Calculated properties

GAM predicts that C6Br4O6Ru2 (space group C2/m) (+1.2% shear strain between [100] and [010]) has a theoretical E$_{g}$^dir of 2.260 eV. HSE06 gives rhombohedral Li$_{7}$TaO$_{6}$ (space group R3, #146) a theoretical E$_{g}$^dir of 6.367 eV and a hole conductivity effective mass (directional harmonic mean) of 1.145 m_0. Measurements on MgZnO2 (alloy, P63mc) find a band gap of 4.5 eV (film). r2SCAN predicts that trigonal MgZnO$_{2}$ (space group P3m1, #156) has a theoretical E$_{g}$^dir of 2.306 eV. HSE06 gives rhombohedral SrBi$_{2}$SnO$_{6}$ (space group R3, #146) (-2.4% biaxial strain in the (10-10) plane, other dimensions held) a theoretical E$_{g}$^dir of 4.138 eV, an E$_{strain}$ of 8.141 meV/atom and an average in-plane stress (tensile positive) of -3.560 GPa. HSE06 predicts that chalcopyrite MgSnSb$_{2}$ has a theoretical E$_{g}$^dir of 0.995 eV. M06-SX predicts that trigonal Sc$_{2}$CI$_{2}$ (space group P$\bar{3}$m1, #164) (-1% biaxial strain in the (0001) plane) has a theoretical E$_{g}$^dir of 2.141 eV. M06-HF gives AgC2N3 (space group Pnma) (at 4 GPa) a theoretical E$_{g}$^dir of 10.75 eV. DD-r²SCANH predicts that triclinic SnC$_{2}$N$_{2}$Se$_{2}$ (space group P$\bar{1}$, #2) (on the lattice of SnC2N2S2) has a theoretical E$_{g}$^dir of 3.196 eV. r²SCANh predicts that LaCdPTe (space group R-3m) has a theoretical E$_{g}$^dir of 1.144 eV. WC gives tetragonal Ba$_{2}$ZrTiN$_{4}$ (space group P4mm, #99) a theoretical E$_{g}$^dir of 0.809 eV. LDA gives triclinic BaAg$_{2}$ZrTeS$_{2}$Se (space group P1, #1) a theoretical E$_{g}$^dir of 1.400 eV. HSE06+D3(BJ) predicts that monoclinic C$_{2}$H$_{2}$N$_{4}$O$_{12}$ (space group P2$_{1}$/c, #14) (-2.4% biaxial strain in the (010) plane) has a theoretical E$_{g}$^dir of 5.879 eV and a hole conductivity effective mass (directional harmonic mean) of 2.951 m_0. HSE06 predicts that monoclinic CaIn$_{2}$SiO$_{6}$ (space group Cc, #9) (at 2 GPa) has a theoretical E$_{g}$^dir of 3.853 eV. evGW0@r²SCAN gives monoclinic C$_{2}$H$_{3}$AuClN (space group P2$_{1}$/m, #11) (at 2 GPa) a theoretical E$_{g}$^dir of 5.655 eV. LDA predicts that monoclinic ZrPtS$_{4}$ (space group P2/m, #10) (-1% uniaxial strain along [001]) has a theoretical E$_{g}$^dir of 0.772 eV. r²SCAN+D3(BJ) gives tetragonal PICl$_{6}$ (space group P$\bar{4}$2$_{1}$m, #113) a theoretical E$_{g}$^dir of 2.603 eV. TPSSh gives monoclinic PdSeBr (space group C2/m, #12) a theoretical E$_{g}$^dir of 1.719 eV. In the lab, Pb4GeSe5 (alloy, Fm-3m) shows a band gap of 0.35 eV (300 K). r2SCAN predicts that tetragonal Pb$_{4}$GeSe$_{5}$ (space group I4, #79) has a theoretical E$_{g}$^dir of 0.840 eV. HSE06 predicts that triclinic Cd$_{2}$Be$_{4}$Se$_{3}$S$_{3}$ (space group P1, #1) has a theoretical E$_{g}$^dir of 3.606 eV. HSE06+D3(BJ) gives triclinic C$_{16}$H$_{16}$N$_{2}$Se$_{4}$ (space group P$\bar{1}$, #2) a theoretical E$_{g}$^dir of 2.179 eV. HSE06+D3 gives orthorhombic SnCl$_{3}$Br (space group Pmn2$_{1}$, #31) (at 0.5 GPa) a theoretical E$_{g}$^dir of 4.476 eV and a hole conductivity effective mass (directional harmonic mean) of 2.104 m_0. As measured, Sc2O3 (Ia-3) has a band gap of 6.0 eV (approximate). HSE06 predicts that Gd2S3-type Sc$_{2}$O$_{3}$ has a theoretical E$_{g}$^dir of 4.026 eV. HSE06 gives Rb4Te3Se (space group Pm) a theoretical E$_{g}$^dir of 1.768 eV and a hole conductivity effective mass (directional harmonic mean) of 0.678 m_0. HSE06 gives tetragonal Rb$_{2}$ZnSnTe$_{4}$ (space group I$\bar{4}$2m, #121) (-0.5% uniaxial strain along [001]) a theoretical E$_{g}$^dir of 1.929 eV, a hole conductivity effective mass (directional harmonic mean) of 0.680 m_0, an E$_{strain}$ of 0.151 meV/atom and a longitudinal stress in uniaxial tension (+) or compression (−) of -0.237 GPa.